{"formula": "antifluorite dirhodium phosphide", "xc": "GGA-PBEsol", "E_f [eV atom⁻¹]": -0.8}
{"formula": "GaSc2N3", "sg": "Immm, no. 71", "xc": "MACE-MPA-0 (machine-learned potential)", "E_f [eV atom⁻¹]": -1.3}
{"formula": "NbZr2TiN4", "sg": "P-6m2, no. 187", "xc": "DFT-LDA", "E_f [eV atom⁻¹]": -1.9}
{"formula": "titanium hydride (TiH2)", "sg": "P4_2/mnm, no. 136", "xc": "GGA-PBE", "E_f [eV atom⁻¹]": -0.3, "experiment": "TiH2 (phase not stated): formation enthalpy -144 kJ/mol (from standard enthalpy of decomposition to metal and H2)"}
{"formula": "magnesium germanium nitride (MgGeN2)", "sg": "R-3m, no. 166", "xc": "GGA-PBE", "E_f [eV atom⁻¹]": -0.3}
{"formula": "indium triphosphide (InP3)", "sg": "R-3m, no. 166", "xc": "PET-MAD-S 1.6 (machine-learned potential)", "E_f [eV atom⁻¹]": -0.1}
{"formula": "Hg4TeS3", "sg": "P-43m, no. 215", "xc": "GGA-PBEsol", "E_f [eV atom⁻¹]": -0.1}
{"formula": "Al3Sb2As", "sg": "I-4m2", "xc": "PET-MAD-S 1.6 (machine-learned potential)", "E_f [eV atom⁻¹]": -0.3}
{"formula": "Ir3Nb", "sg": "Pm-3m, no. 221", "xc": "GGA-PBE", "E_f [eV atom⁻¹]": -0.6}
{"formula": "CaC6", "sg": "Pm-3m, no. 221", "xc": "MACE-MPA-0 (machine-learned potential)", "E_f [eV atom⁻¹]": 1.3}
{"formula": "Cu2As", "sg": "P4/nmm, no. 129", "xc": "GGA-PBE", "E_f [eV atom⁻¹]": 0.0}
{"formula": "Sn3SrTe4", "sg": "Pm-3m, no. 221", "xc": "r²SCAN", "E_f [eV atom⁻¹]": -0.7}
{"formula": "TiSiC2", "sg": "P-4m2, no. 115", "xc": "GGA-PBE", "remark": "doubtful: it includes the strain energy of another functional's geometry", "E_f [eV atom⁻¹]": -0.1}
{"formula": "AsAlNP", "sg": "Pmm2", "xc": "GGA-PBEsol", "E_f [eV atom⁻¹]": -0.1}
{"formula": "MoNb", "sg": "Pm-3m, no. 221", "xc": "optB88-vdW", "E_f [eV atom⁻¹]": -0.1}
{"formula": "hexagonal La2O2S", "sg": "P-3m1", "xc": "r²SCAN", "E_f [eV atom⁻¹]": -3.5, "experiment": "formation enthalpy -1724 kJ/mol (powder, average of compiled experimental values)"}
{"formula": "half-Heusler NiTiSi", "xc": "BLYP", "remark": "doubtful: it includes the strain energy of another functional's geometry", "E_f [eV atom⁻¹]": -0.7}
{"formula": "IrZrSi3", "sg": "I4mm, no. 107", "xc": "GGA-PBEsol", "E_f [eV atom⁻¹]": -0.6}
{"formula": "β-cobalt aluminide", "xc": "GGA-PBEsol", "E_f [eV atom⁻¹]": -0.6, "experiment": "formation enthalpy -26.4 kcal/mol (298 K)"}
{"formula": "NiPdSi4", "sg": "P4/mmm, no. 123", "xc": "GGA-PBE", "E_f [eV atom⁻¹]": -0.3}
{"formula": "CdPbSe2", "sg": "R-3m, no. 166", "xc": "DFT-LDA", "E_f [eV atom⁻¹]": -0.5}
{"formula": "Mo2GeSi3", "sg": "P4mm, no. 99", "xc": "GGA-PBE", "E_f [eV atom⁻¹]": -0.4}
{"formula": "rock-salt lanthanum monotelluride", "xc": "SevenNet-l3i5 (machine-learned potential)", "E_f [eV atom⁻¹]": -1.6, "experiment": "formation enthalpy -279.2 kJ/mol, or -1.447 eV/atom (298 K, Knudsen effusion mass spectrometry)"}
{"formula": "Mo2TiB6", "sg": "R-3m, no. 166", "xc": "GGA-PBEsol", "E_f [eV atom⁻¹]": -0.6}
{"formula": "antiperovskite PbCa3O", "sg": "Pm-3m, no. 221", "xc": "LAK", "E_f [eV atom⁻¹]": -1.7}
{"formula": "Ti2MoRu", "sg": "P4/mmm", "xc": "r²SCAN", "E_f [eV atom⁻¹]": -0.4}
{"formula": "AlInSc2N4", "sg": "R3m, no. 160", "xc": "PET-MAD-S 1.6 (machine-learned potential)", "E_f [eV atom⁻¹]": -1.4}
{"formula": "ZnMgSe2", "sg": "R-3m, no. 166", "xc": "GGA-PBE", "E_f [eV atom⁻¹]": -0.8}
{"formula": "ZrHf2C3", "sg": "P-3m1, no. 164", "xc": "DFT-LDA", "E_f [eV atom⁻¹]": -1.0}
{"formula": "TiTaRe2", "sg": "P4mm", "xc": "GGA-PBEsol", "E_f [eV atom⁻¹]": -0.2}
{"formula": "Tl2Bi2Te3Se", "sg": "Cm", "xc": "PET-OMAD-S (machine-learned potential)", "E_f [eV atom⁻¹]": -0.3}
{"formula": "Zn2BeS3", "sg": "P3m1, no. 156", "xc": "DFT-LDA", "E_f [eV atom⁻¹]": -1.0}